DFT results

## perovskite KNiF3 (Pm-3m), neutral Ni vacancy, 40-atom cell
WC results
theoretical widest gap near the Fermi level: 0.605 eV
theoretical gap between filled and empty levels: 0.000 eV
measured: undoped KNiF3 (cubic perovskite, Pm-3m): band gap 6.2 eV (approximate value)

## 8H-CdI<sub>2</sub> (P3m1)
DD-RSH-CAM results
theoretical widest gap near the Fermi level: 3.974 eV
theoretical gap between filled and empty levels: 3.974 eV
measured: CdI2 (phase not stated): band gap 3.1 eV (bulk)

## InAl<sub>2</sub>As<sub>3</sub> (P1), Cd-on-In substitution (site 2 of 2), substituted fraction x = 1/4
HSE06 results
theoretical widest gap near the Fermi level: 1.401 eV
theoretical gap between filled and empty levels: 0.000 eV

## BeHg3S4 (P1), Al substituting for Hg (site 3 of 3), 1 in 12
LDA results
theoretical widest gap near the Fermi level: 0.348 eV
theoretical gap between filled and empty levels: 0.000 eV

## In<sub>2</sub>PAs (P1)
HSE06 results
theoretical widest gap near the Fermi level: 0.832 eV
theoretical gap between filled and empty levels: 0.832 eV

## Ga<sub>2</sub>Se<sub>5</sub> (I4/m), Sn-on-Ga substitution, substituted fraction x = 1/8
HSE06 results
theoretical widest gap near the Fermi level: 1.085 eV
theoretical gap between filled and empty levels: 0.345 eV
net spin moment of the cell: 1 μB
largest spin moment on one atom: 0.151 μB

## CdI<sub>3</sub> (C2), neutral Cd-site vacancy, supercell size: 32 atoms
r²SCAN results
theoretical widest gap near the Fermi level: 0.916 eV
theoretical gap between filled and empty levels: 0.916 eV

## La2PdZnO6 (R-3), neutral La vacancy, 30-atom cell
HSE06 results
theoretical widest gap near the Fermi level: 1.522 eV
theoretical gap between filled and empty levels: 1.522 eV
net spin moment of the cell: 3 μB
largest spin moment on one atom: 0.727 μB

## InAl<sub>3</sub>B<sub>2</sub>P<sub>6</sub> (P1), Sn-on-In substitution, substituted fraction x = 1/4
r²SCAN results
theoretical widest gap near the Fermi level: 0.895 eV
theoretical gap between filled and empty levels: 0.000 eV

## W<sub>2</sub>S<sub>3</sub>Se (P1), P-on-S substitution (site 2 of 3), substituted fraction x = 1/18
HSE06+D3(BJ) results
theoretical widest gap near the Fermi level: 1.002 eV
theoretical gap between filled and empty levels: 0.000 eV

## Cd<sub>7</sub>S<sub>5</sub>Se<sub>2</sub> (I-4m2), neutral native Se interstitial, supercell size: 28 atoms
r²SCAN results
theoretical widest gap near the Fermi level: 1.047 eV
theoretical gap between filled and empty levels: 1.047 eV

## monoclinic As<sub>2</sub>Se<sub>3</sub>
rVV10 results
theoretical widest gap near the Fermi level: 1.030 eV
theoretical gap between filled and empty levels: 1.030 eV
measured: band gap 2.1 eV (crystalline)

## AgAlTe<sub>2</sub> (I-42d)
AK13 results
theoretical widest gap near the Fermi level: 2.283 eV
theoretical gap between filled and empty levels: 2.283 eV
measured: band gap 2.2 eV (chalcopyrite)

## β-Ga<sub>2</sub>O<sub>3</sub> (C2/m)
LDA results
theoretical widest gap near the Fermi level: 2.261 eV
theoretical gap between filled and empty levels: 2.261 eV
measured: band gap 4.9 eV (bulk)

## Pb<sub>5</sub>SnS<sub>3</sub>Se<sub>3</sub> (P3m1), N-on-S substitution (site 1 of 3), substituted fraction x = 1/9
M06-SX results
theoretical widest gap near the Fermi level: 0.582 eV
theoretical gap between filled and empty levels: 0.000 eV

## Cs<sub>2</sub>SrMnBr<sub>6</sub> (P-3m1)
DD-r²SCANH results
theoretical widest gap near the Fermi level: 6.204 eV
theoretical gap between filled and empty levels: 6.204 eV
largest spin moment on one atom: 4.723 μB

## KAgCdS<sub>2</sub> (P2/c), neutral antisite Ag on the Cd sublattice, supercell size: 30 atoms
r²SCAN results
theoretical widest gap near the Fermi level: 1.813 eV
theoretical gap between filled and empty levels: 0.205 eV
measured: undoped KAgCdS2 (alloy, P-3m1): band gap 1.92 eV (diffuse reflectance)

## Sr<sub>3</sub>Ti<sub>2</sub>SnO<sub>9</sub> (P-3m1)
r²SCAN results
theoretical widest gap near the Fermi level: 2.978 eV
theoretical gap between filled and empty levels: 2.978 eV

## BeTe (F-43m), Rh substituting for Be, 1 in 27
TASK results
theoretical widest gap near the Fermi level: 1.546 eV
theoretical gap between filled and empty levels: 0.523 eV
measured: undoped BeTe (F-43m): band gap 2.8 eV (indirect)

## BiGaO<sub>2</sub>S (P4mm), Te-on-S substitution, substituted fraction x = 1/6
PBEsol results
theoretical widest gap near the Fermi level: 0.918 eV
theoretical gap between filled and empty levels: 0.918 eV

## Si<sub>2</sub>CN<sub>4</sub> (Pc)
B1WC results
theoretical widest gap near the Fermi level: 5.690 eV
theoretical gap between filled and empty levels: 5.690 eV

## BiTeO<sub>4</sub> (C2)
HSE03 results
theoretical widest gap near the Fermi level: 3.262 eV
theoretical gap between filled and empty levels: 3.262 eV

## CaAgRhH<sub>6</sub> (F-43m), Na-on-Ca substitution, substituted fraction x = 1/8
HSE06 results
theoretical widest gap near the Fermi level: 3.199 eV
theoretical gap between filled and empty levels: 0.000 eV
largest spin moment on one atom: 0.053 μB

## In2Al3P4Sb (Cm), neutral P interstitial, 30-atom cell
DD-RSH-CAM results
remark: doubtful
theoretical widest gap near the Fermi level: 0.811 eV